## DyHfF7 in P21
HSE06 results
remark: 4f levels left out
computed E$_g$^dir: 9.21 eV

## V3Si2 in P4/mbm
PBEsol results
net magnetic moment μ: 0.0 μB/atom

## trigonal magnesium zinc oxide (Mg$_2$ZnO$_3$) in No. 164
a hybrid's calculation of manganese's light (HSE06 ΔSCF on r2SCAN+U's structure, scaled to measurement) results
emission energy E$_{em}$ of Mn²⁺: 1.747 eV

## LaIn3S6 in P21/m, (10-1) surface
r2SCAN results
ionization potential: 6.2 eV

## cubic FeRu intermetallic in No. 221
r2SCAN results
maximum local magnetic moment: 3.18 μ_B
J$_s$: 0.00 T
abs((N_↑ − N_↓)/(N_↑ + N_↓)) at E$_F$: 0.00 %
energy gain of the FM state over the most stable alternative spin configuration: -59 meV per magnetic atom

## orthorhombic Ag$_2$SiTe$_3$ in No. 44
r2SCAN+rVV10 results
net magnetic moment μ: 0.0 μB/atom

## tetragonal Ho$_2$NiIn intermetallic in No. 123
r2SCAN results
bulk elastic modulus: 76 GPa

## orthorhombic manganese nickel germanide (Mn$_2$Ni$_5$Ge) in No. 55, (041) face
r2SCAN results
surface energy: 1.8 J/m²

## hexagonal scandium bismuth selenide (Sc$_2$BiSe) in No. 194, (10-11) face
r2SCAN+rVV10 results
surface energy: 1.0 J/m²

## tetragonal Al$_2$GeMgN$_4$ in No. 121, Cu$_{\mathrm{i}}$ defect
the study of a defect (r2SCAN, against HSE06's band edges) results
defect formation energy (DFE) with E$_F$ at the center of the band gap, under defect-favoring growth conditions: 3.98 eV
interstitial incorporation energy of copper from its elemental phase, with the Fermi level at the centre of the band gap: 3.98 eV

## Tl3BO3 in P63/m
r2SCAN results
volume: 20 Å³ per atom
measured: volume = 20.09 Å³/atom (diffraction)

## hexagonal calcium indium nitride (Ca$_3$InN$_3$) in No. 176
r2SCAN, with faces that a learned potential relaxed and DFT didn't results
formation energy of a 5 nm nanoparticle from MLIP-relaxed slabs (no DFT relaxation): -0.592 eV atom⁻¹

## orthorhombic titanium vanadium oxide (TiV$_2$O$_4$) in No. 65, (201) face, on: anion
r2SCAN+U results
anion-site hydrogen adsorption energy ΔE$_{ads}$: 0.68 eV

## orthorhombic LiPd$_2$Ag$_3$ intermetallic in No. 65, (110) face
r2SCAN results
work function Φ: 3.7 eV

## tetragonal Fe$_6$AlSn intermetallic in No. 123
r2SCAN results
net magnetic moment μ: 1.9 μB/atom

## orthorhombic Sr$_2$Au$_3$Cd$_5$ intermetallic in No. 36
r2SCAN results
E$_f$: -0.5 eV atom⁻¹

## triclinic strontium cobalt oxide (Sr$_{18}$Co$_{12}$O$_{35}$) in No. 1
r2SCAN results
volume: 14 Å³ per atom

## trigonal molybdenum chloride (MoCl$_3$) in No. 163
r2SCAN+U+rVV10 results
E$_f$: -1.3 eV atom⁻¹
measured: MoCl3 (phase not stated): formation enthalpy = -92.5 kcal/mol (298 K)

## Nb$_6$Ni$_7$ mu phase(0001) surface
r2SCAN results
surface energy: 2.3 J/m²

## cubic magnesium zinc selenide (Mg$_{26}$ZnSe$_{27}$) in No. 225
B3LYP results
density: 4.13 g/cc
energy relative to competing phases: 139 meV atom⁻¹

## trigonal bismuth titanium ruthenium oxide (Bi$_7$TiRu$_{16}$O$_{48}$) in No. 162
r2SCAN results
density: 7.28 g/cc
energy relative to competing phases: 54 meV atom⁻¹
atomisation energy per atom: 4.81 eV atom⁻¹

## tetragonal C$_2$SiV$_5$ in No. 140, H$_{\mathrm{i}}$ defect
r2SCAN results
E$_b$ of one added H atom: 0.29 eV
V(host + one H atom) − V(host): 1.5 Å^3
M$_{tot}$(host cell + one H atom) − M$_{tot}$(host cell): 0.00 μ_B

## K3SbSe4 in R3c
r2SCAN results
density: 3.52 g/cc
energy relative to competing phases: -31 meV atom⁻¹
atomisation energy per atom: 2.93 eV atom⁻¹

## cubic AlF$_3$(211) surface
r2SCAN results
surface energy: 1.1 J/m²

## rhombohedral rubidium lutetium oxide (RbLuO$_2$) in No. 166
r2SCAN results
density: 7.47 g/cc
energy relative to competing phases: -98 meV atom⁻¹
atomisation energy per atom: 5.64 eV atom⁻¹
measured: density = 7.6 g/cm³

## Ba24W7TeO48 in Fm-3m
HSE06 results
volume: 17 Å³ per atom

## rhombohedral magnesium cadmium oxide (MgCdO$_2$) in No. 166, (10-14) face
the study of adsorption in HSE06 (starting from r2SCAN's structures) results
HSE06 adsorption energy of F: 1.79 eV

## α-N$_4$Si$_3$ in No. 159, O$_{\mathrm{i}}$ defect
r2SCAN results
V(host + one O atom) − V(host): 6.3 Å^3
M$_{tot}$(host cell + one O atom) − M$_{tot}$(host cell): 0.00 μ_B

## tetragonal BGeTa$_4$(211) surface in No. 124
r2SCAN results
surface energy: 2.9 J/m²

## SrNb8O14 in Pbam, neutral O vacancy, O-rich
r2SCAN results
E$_{form}$: 5.1 eV

## Zr5CoSb3 in P63/mcm
r2SCAN+rVV10 results
volume: 20 Å³ per atom

## orthorhombic S$_3$Sb$_4$Se$_3$ in No. 26
G₀W₀@r2SCAN (with r2SCAN's spin-orbit coupling added) results
minimum vertical band gap from one-shot GW with spin-orbit coupling: 1.59 eV
computed offset of the smallest direct gap above the band gap in G0W0 with SOC: 0.12 eV